DFT results

Crystal & Space group & Case & Theory & Remark & Calculated band gap E$_g$ [eV] & experiment \\
\hline
PbO & - & sheet, +0.5% biaxial strain in its plane & HSE06 & - & 3.4 & - \\
ZnIn2S4 & - & sheet & LDA & - & 0.0 & - \\
ordered Cd$_{0.25}$Zn$_{0.75}$O & No. 156 & (0001) biaxial strain, ε = +0.75% & LAK & - & 0.8 & Cd0.25Zn0.75O (alloy, P63mc): band gap 2.46 eV (film, near-band-edge luminescence) \\
Cs$_2$FeGaS$_4$ & No. 5 & - & r2SCAN & - & 1.6 & - \\
VI2 & P-3m1 & - & LDA & - & 0.7 & - \\
Si4Ge3Sn & Cm & - & PBE0 & - & 1.5 & - \\
InGa3B4O12 & R32 & - & HSE06@PBE & - & 4.1 & - \\
ordered Mg$_{0.5}$Cd$_{0.5}$Ge$_{0.5}$Si$_{0.5}$O$_3$ & No. 146 & (0001) biaxial strain, ε = +3% & PBE0@PBE & - & 5.1 & - \\
ordered Ge$_{0.375}$Si$_{0.625}$ & No. 8 & - & LDA & - & 0.3 & - \\
CuTaS$_3$ & No. 62 & (001) biaxial strain, ε = -1.2% & PBE0 & doubtful: the step to a band edge, which was taken from another method's bands, may not hold here & 1.8 & unstrained CuTaS3 (Pnma): band gap 1.24 eV (photoluminescence) \\
SnGe$_2$O$_6$ & No. 21 & - & r2SCAN & - & 3.2 & - \\
Y$_2$BiAlO$_6$ & No. 225 & at a pressure of 20 GPa & PBE & - & 0.0 & - \\
Cs$_2$GeI$_6$ & No. 225 & at the lattice parameters of Cs$_2$SnI$_6$ & HSE06 & - & 0.3 & - \\
ilmenite LiNbO$_3$ & - & - & HSE06@PBE & - & 5.9 & LiNbO3 (R3c): band gap 4.0 eV (approximate) \\
GaAl$_2$As$_3$ & No. 156 & uniaxial [1$\bar{1}$00] strain of +1.6% & MS2 & - & 1.4 & - \\
cubic SrSnO3 & Pm-3m & - & GW (G0W0@PBE) & - & 2.5 & SrSnO3 (orthorhombic perovskite, Pnma): band gap 4.27 eV (indirect) \\
EuH2 & Fm-3m & - & HSEsol & - & 0.0 & EuH2 (Pnma): band gap 1.85 eV (optical absorption) \\
Li$_2$Pb & No. 227 & at the lattice parameters of Ga$_2$Pb & r2SCAN & - & 0.0 & - \\
ordered NiSi$_{0.75}$Ge$_{0.25}$ & No. 6 & uniaxial [100] strain of +1% & LAK & - & 0.0 & - \\
ordered BaS$_{0.5}$Te$_{0.5}$ & No. 166 & (0001) biaxial strain, ε = +1.5% & PBEsol & - & 1.5 & - \\
Bi$_2$S$_3$ & - & nanosheet, at the lattice parameters of Bi$_2$Se$_3$ & LDA (VWN) & - & 0.7 & - \\
Mo$_2$Co & No. 225 & at a pressure of 2.5 GPa & PBE & not the ground state & 0.0 & - \\
ordered In$_{0.5}$Ga$_{1.5}$O$_3$ & No. 146 & - & GLLB-SC & - & 3.8 & In0.5Ga1.5O3 (alloy): band gap 4.55 eV (PLD film) \\
AgI & No. 225 & - & HSE06@PBE & - & 1.7 & AgI (cubic): band gap 2.8 eV \\
ordered Hf$_{0.25}$Ti$_{0.75}$N & No. 65 & - & HSE06 & - & 0.0 & - \\
ordered Ga$_{0.5}$Al$_{0.5}$As & No. 156 & - & LDA & - & 0.7 & - \\
ordered GeS$_{0.25}$Se$_{0.25}$Te$_{0.5}$ & - & nanosheet & HSE06 & - & 1.1 & - \\
InGa3Se4 & P3m1 & - & GW (G0W0@PBE) & - & 1.3 & - \\
Ge2SiP3 & - & sheet, +3% biaxial strain in its plane & HSE06@PBE & - & 2.0 & - \\
Ca$_2$TiMnO$_6$ & No. 225 & at the lattice parameters of Sr$_2$TiMnO$_6$ & HSE06 & - & 2.4 & - \\
ordered W$_{0.5}$Mo$_{0.5}$ & No. 65 & (010) biaxial strain, ε = +0.75% & LAK & - & 0.0 & - \\
ordered Mg$_{0.5}$Zn$_{0.5}$Se & No. 160 & at a pressure of 4.5 GPa & PBEsol+U & - & 2.1 & - \\